- S1 Sb3 Te4 Y8 (space group R-3m), Mn-on-Sb substitution, 1 of 6 replaced: PBEsol (remark: doubtful) substitution energy E_sub 4.04 eV
- Ga3 Ir2 Pd1 (101) (space group P4/mmm), 5.6 Å thick film: HSE06 vacuum work function 4.15 eV
- Co4 Ir3 Rh1 (11-20) (space group R3m), 6.6 Å thick film: LDA vacuum work function 4.48 eV
- Mo1 Nb1 S8 V2 (space group Imm2), Ti-on-vanadium substitution, 1 of 4 replaced: PBEsol D(E) averaged from about 0.4 eV below to about 0.4 eV above EF 0.488 states/eV per atom, spin polarization near EF 15.76 %, total magnetic moment per cell 3.157 Bohr magnetons, highest spin magnetic moment among all atomic sites 1.142 Bohr magnetons
- yttrium nickel borocarbide (100) (space group I4/mmm), 3.5 Å thick film: LDA D(E) averaged from about 0.2 eV below to about 0.2 eV above EF 0.563 states/eV per atom
- O7 Sn2 Zn3 (space group Cmc21), neutral Sn vacancy, 48-atom supercell: r2SCAN+D3(BJ)-ATM total magnetic moment per cell 4 Bohr magnetons, highest spin magnetic moment among all atomic sites 0.692 Bohr magnetons
- B2 Co1 La1 Ru1 (100) (space group I-4m2), 11.3 Å thick film: HSE06 (remark: doubtful: it includes the strain energy of another functional's geometry) surface energy σ 2.34 J/m^2
- Ag3 In3 Mg1 (0001) (space group R-3), 11.1 Å thick film: r2SCAN calculated band gap 0.00 eV
- CrB-type yttrium monosilicide (001) (space group Cmcm), 17.1 Å thick film: HSE06 D(E) averaged from about 0.2 eV below to about 0.2 eV above EF 0.428 states/eV per atom
- Ag2 Au1 C3 Ni9 (space group P-3m1): PBEsol magnetic moment 0.12 Bohr magnetons per atom
- Ca1 Ga2 Pt2 Sc1 (11-20) (space group P-3m1), 8.7 Å thick film: PBEsol surface energy σ 1.46 J/m^2
- Te4 V1, Mn-on-vanadium substitution in a sheet, 1 of 4 replaced: HSE06 (remark: doubtful: the moment doesn't fit the electron count, so bands are partly filled on this k-mesh) calculated energy separation between the highest filled and lowest empty states 0.000 eV, total magnetic moment per cell 7 Bohr magnetons, highest spin magnetic moment among all atomic sites 4.486 Bohr magnetons
- PH4Br (space group P4/nmm), neutral H vacancy, 48-atom cell, from the pure elements: vdW-DF-cx (remark: doubtful: it includes the strain energy of another functional's geometry) E_form 1.48 eV
- chalcopyrite magnesium silicon phosphide (space group I-42d), Ni-on-Mg substitution, 1 of 8 replaced: DD-r2SCANH calculated maximum bandgap in the neighbourhood of the Fermi energy 1.185 eV, calculated energy separation between the highest filled and lowest empty states 1.185 eV [measured: undoped MgSiP2 (chalcopyrite, I-42d): band gap 2.34 eV (UV-vis-NIR transmittance)]
- YPd2Au8 (space group C2/m), (100) surface, 14.4 Å film: HSE06 D(E) averaged from about 0.2 eV below to about 0.2 eV above EF 0.265 states/eV per atom
- Hf2 N3 Zr2 (110) (space group C2/m), 9.2 Å thick film: HSE12s+SOC vacuum work function 3.41 eV
- Zr5Zn2Sn (space group Fmmm), neutral Zr vacancy (11-fold site), 32-atom cell, from the pure elements: PBEsol E_form 2.34 eV
- Pb7 S4 Se3 (space group C2/m), neutral S vacancy (site 2 of 2), 42-atom simulation cell, with respect to the elemental phases: LDA E_form 2.36 eV
- TaNbN (space group P21/m), (001) surface, 10.8 Å film: vdW-DF3-opt1 vacuum work function 3.91 eV
- TiSiO4, (010) film, about 9 Å thick (on the ordered crystal's own axes), with S for the outermost O: HSE06 valence band maximum below the vacuum level 7.13 eV
- Nb2 Si1 (101) (space group I4/mcm), 5.9 Å thick film: HSE06 (remark: doubtful: it includes the strain energy of another functional's geometry) surface energy σ 2.60 J/m^2
- La1 Li3 Nb4 O12 (space group Im-3), Zn-on-Li substitution, 1 of 6 replaced: PBEsol D(E) averaged from about 0.4 eV below to about 0.4 eV above EF 0.238 states/eV per atom
- plutonium triiodide (space group Cmcm), free-standing 2D crystal, 2L: optPBE-vdW (remark: doubtful) vacuum work function 5.52 eV
- ordered ZnSe0.75Te0.25 (space group Amm2), neutral Te-on-Se antisite (site 1 of 2), 32-atom simulation cell, with respect to the elemental phases: vdW-DF (remark: doubtful: it includes the strain energy of another functional's geometry) E_form 1.10 eV